{"compound": "Sc3Ni2Hg", "space_group": "P4/mmm", "method": "r²SCAN", "density of electronic states g(E) within roughly 0.2 eV on either side of the Fermi level [states/eV per atom]": 0.640, "arithmetic mean of the Voigt and Reuss shear moduli [GPa]": 44.66, "polycrystalline Young's modulus (Hill) [GPa]": 117.1, "c11 [GPa]": 170.8, "c12 [GPa]": 64.22, "c13 [GPa]": 80.28}
{"compound": "Zr3NbSi4", "space_group": "Pm, No. 6", "method": "r²SCAN", "density of electronic states g(E) within roughly 0.2 eV on either side of the Fermi level [states/eV per atom]": 0.391}
{"compound": "TiSi3C4", "space_group": "P3m1, No. 156", "method": "GGA-PBEsol", "remark": "without LO-TO splitting", "highest Γ-point phonon frequency [cm⁻¹]": 856}
{"compound": "GeC", "space_group": "P42/mnm", "method": "r²SCAN", "lattice parameter along the a axis [angstrom]": 5.572, "lattice constant c [angstrom]": 3.221, "calculated density [g cm⁻³]": 5.622, "average nearest-neighbor distance ⟨d_NN⟩ [angstrom]": 1.951, "mean nearest-neighbour (NN) distance of germanium for a coordination number of 4 [angstrom]": 1.979}
{"compound": "PtNi5", "space_group": "P-6m2, No. 187", "system": "(0001) in-plane biaxial strain of +0.75%", "method": "HSEsol", "net magnetization [μB per atom]": 1.0}
{"compound": "Ba2SrMn2O8", "space_group": "R-3m, No. 166", "system": "(0001) in-plane biaxial strain of -0.75%", "method": "GGA-PBEsol", "net magnetization [μB per atom]": 0.3}
{"compound": "wolframite-type MgMoO4", "space_group": "P2/c", "method": "SCAN+rVV10", "remark": "doubtful", "direction-averaged hole mass m_h (harmonic mean) [m_e]": 2.851}
{"compound": "CdHg3F8", "space_group": "Pm, No. 6", "method": "GGA-PBEsol", "remark": "doubtful", "average ε_∞": 4.046, "directionally averaged long-wavelength refractive index": 2.011}
{"compound": "V2B3", "space_group": "Cmcm, No. 63", "system": "+2% uniaxial strain parallel to [100]", "expt.": "unstrained V2B3 (Cmcm): volume = 8.41 Å³/atom (diffraction)", "method": "r²SCAN", "V/N [Å^3/atom]": 8}
{"compound": "Rb2CAs2", "space_group": "C2/m, No. 12", "method": "GGA-PBEsol", "remark": "without LO-TO splitting", "highest Γ-point phonon frequency [cm⁻¹]": 1102}
{"compound": "TiSiC2", "space_group": "P6_3mc, No. 186", "method": "GGA-PBEsol", "average electron effective mass [m_e]": 0.35}
{"compound": "delafossite PdCoO2", "space_group": "R-3m", "system": "+2.4% biaxial strain in the (0001) plane, other dimensions held", "method": "r2SCAN+SOC", "density of electronic states g(E) within roughly 0.2 eV on either side of the Fermi level [states/eV per atom]": 0.138, "strain energy E_s [meV per atom]": 16.52, "avg. in-plane stress (+ = tension) [GPa]": 10.20}
{"compound": "KNaCdSe2", "space_group": "I-4m2, No. 119", "method": "WC", "direction-averaged hole mass m_h (harmonic mean) [m_e]": 0.427}
{"compound": "GaAl3As3Sb", "space_group": "Pmm2, No. 25", "method": "PET-MAD-S 1.6 (machine-learned potential)", "B_0 [GPa]": 63}
{"compound": "LaY4Si2O12", "space_group": "C2/m, No. 12", "method": "GGA-PBEsol", "remark": "doubtful: the cell and its end members may not have kept one structure", "ΔE_mix vs. C2/m Y5Si2O12 and C2/m La5Si2O12 [meV per atom]": -6.411}
{"compound": "LaYCN2O2", "space_group": "P3m1, No. 156", "method": "LDA", "lowest zone-center optical phonon frequency (negative if imaginary) [cm⁻¹]": 106.8}
{"compound": "BaCa3Zn4Ge4", "space_group": "C2/m, No. 12", "system": "-2.4% strain along the [001] axis, no transverse cell relaxation", "method": "HSE", "calculated electronic band gap [eV]": 0.0}
{"compound": "PbSn4SeTe4", "space_group": "I4mm, No. 107", "system": "(100) in-plane biaxial strain of +1%", "method": "GGA-PBEsol", "remark": "without LO-TO splitting", "highest Γ-point phonon frequency [cm⁻¹]": 127}
{"compound": "PdNiO2", "space_group": "R-3m, No. 166", "method": "r2SCAN-L", "V/N [Å^3/atom]": 11}
{"compound": "Rb2ZnSiTe4", "space_group": "I-42m, No. 121", "method": "PBE0", "calculated electronic band gap [eV]": 2.6}
{"compound": "Al3BN4", "space_group": "P-43m, No. 215", "method": "SevenNet-0 (machine-learned potential)", "remark": "without LO-TO splitting", "highest Γ-point phonon frequency [cm⁻¹]": 751}
{"compound": "magnesium oxide", "space_group": "P4_2/mnm, No. 136", "expt.": "MgO (Fm-3m): thermal conductivity = 36 W/(m K) (filler material), thermal conductivity = 36 W/(m K) (approximate value)", "method": "PET-MAD-S 1.6+D3(BJ) (machine-learned potential)", "directionally averaged lattice thermal conductivity κ_L at 300 K [W/m-K]": 77.11, "lattice thermal conductivity perpendicular to the c axis at 300 K [W/m-K]": 68.88, "c-axis κ_lat at 300 K [W/m-K]": 93.57, "average lattice thermal conductivity of the isotopically pure crystal at 300 K [W/m-K]": 84.05}
{"compound": "BaLa2Cd", "space_group": "P4mm, No. 99", "method": "HSE", "c33 [GPa]": 27.36, "c44 [GPa]": 17.78, "Poisson's ratio from the Hill-averaged bulk and shear moduli": 0.237, "polycrystalline longitudinal sound velocity [km s⁻¹]": 2.607, "polycrystalline shear wave velocity [km s⁻¹]": 1.531, "θ_D from the mean sound velocity [K]": 148.1}
{"compound": "WMoPt4", "space_group": "P4/mmm", "system": "+0.8% uniaxial strain along [001]", "method": "r²SCAN", "average transverse strain [%]": -0.247}
{"compound": "vanadium digermanide", "space_group": "I4/mmm, No. 139", "method": "HSE12s+SOC", "calculated electronic band gap [eV]": 0.0}
{"compound": "Lu2In", "space_group": "P63/mmc", "system": "on the lattice of Y2In", "method": "GAM", "density of electronic states g(E) within roughly 0.2 eV on either side of the Fermi level [states/eV per atom]": 1.009}
{"compound": "Pb8S3Se4Te", "space_group": "R3m, No. 160", "method": "GGA-PBEsol", "arithmetic mean of the Voigt and Reuss shear moduli [GPa]": 30.54, "polycrystalline Young's modulus (Hill) [GPa]": 77.23, "c11 [GPa]": 93.71, "c12 [GPa]": 28.24, "c13 [GPa]": 42.60}
{"compound": "In5GaAs2Sb4", "space_group": "C2, No. 5", "method": "PET-OMAD-S (machine-learned potential)", "B_0 [GPa]": 45}
{"compound": "tetragonal platinum(II) sulfide", "expt.": "volume = 18.36 Å³/atom (diffraction)", "method": "LDA", "V/N [Å^3/atom]": 18}
{"compound": "SrPtCuZn", "space_group": "R3m, No. 160", "method": "GGA-PBEsol", "density of electronic states g(E) within roughly 0.2 eV on either side of the Fermi level [states/eV per atom]": 0.387, "average Fermi velocity [10⁵ m/s]": 6.125, "arithmetic mean of the Voigt and Reuss shear moduli [GPa]": 28.13, "polycrystalline Young's modulus (Hill) [GPa]": 73.69, "c11 [GPa]": 145.1, "c12 [GPa]": 67.09}
{"compound": "Ga4AsSb3", "space_group": "I-42m, No. 121", "method": "GGA-PBEsol", "V/N [Å^3/atom]": 27}
{"compound": "SrRuNiSi2", "space_group": "I-4m2", "method": "AM05", "E_f [eV atom⁻¹]": -0.6}